With r2SCAN+rVV10, we obtain for CaCuSeF [No. 129] a theoretical Eg^dir of 1.87 eV.
Calculations on Ag2ZnSiTe4 [I-42m] with HSE06+D3 yield a theoretical Eg^dir of 1.10 eV, a density of 5.97 g/cc and an energy relative to competing phases of 37 meV per atom.
Calculations on ordered Sc0.25Al0.75N [No. 121] with hybrid DFT (HSE06) yield a theoretical Eg^dir of 4.49 eV, a density of 3.34 g/cc and an energy relative to competing phases of 175 meV per atom.
Calculations on beta-Zn2P2O7 [C2/m] with hybrid DFT (HSE06) yield a theoretical Eg^dir of 6.46 eV, a density of 4.23 g/cc and an energy relative to competing phases of 29 meV per atom. When Zn2P2O7 (α, C2/c) is measured, the density is 4.1 g/cm³ (directly measured density).
With hybrid DFT (HSE06), we obtain for SnO [No. 31] a theoretical Eg^dir of 2.77 eV and a theoretical SOC-corrected band gap of 2.00 eV. As measured, SnO (P4/nmm) has a smallest direct gap of 2.27 eV and a band gap of 0.7 eV.
With hybrid DFT (HSE06), we obtain for LiScGeO4 [No. 62] a theoretical Eg^dir of 5.96 eV.
With r2SCANh, we obtain for Sc2Ti2O7 [No. 15] a theoretical Eg^dir of 4.25 eV, a density of 4.14 g/cc and an energy relative to competing phases of 39 meV per atom.
With HSE06+D3, we obtain for CdTeSe2 [No. 4] (spin polarization neglected) a theoretical Eg^dir of 1.56 eV and a density of 5.48 g/cc.
Calculations on TlLaSe2 [No. 166] with hybrid DFT (HSE06) yield a theoretical Eg^dir of 2.68 eV.
Calculations on KSn [I41/acd] with hybrid DFT (HSE06) yield a theoretical Eg^dir of 1.34 eV.
With hybrid DFT (HSE06), we obtain for Sb2SiO5 [No. 15] a theoretical Eg^dir of 4.62 eV, a theoretical SOC-corrected band gap of 4.59 eV, a density of 5.15 g/cc and an energy relative to competing phases of 54 meV per atom.
With hybrid DFT (HSE06), we obtain for CrSiS3 [No. 148] a theoretical Eg^dir of 2.52 eV.
Calculations on c-In2O3 with hybrid DFT (HSE06) yield a theoretical Eg^dir of 2.60 eV. Experiment gives it a band gap of 2.8 eV (cubic).
With hybrid DFT (HSE06), we obtain for LiGeSbTe3 [No. 156] a theoretical Eg^dir of 1.20 eV.
Calculations on Al2SiTe [No. 122] with HSE06+D3 yield a theoretical Eg^dir of 1.51 eV, a theoretical SOC-corrected band gap of 1.39 eV and a density of 3.43 g/cc.
With hybrid DFT (HSE06), we obtain for Ca5V3O13 [No. 176] a theoretical Eg^dir of 3.45 eV.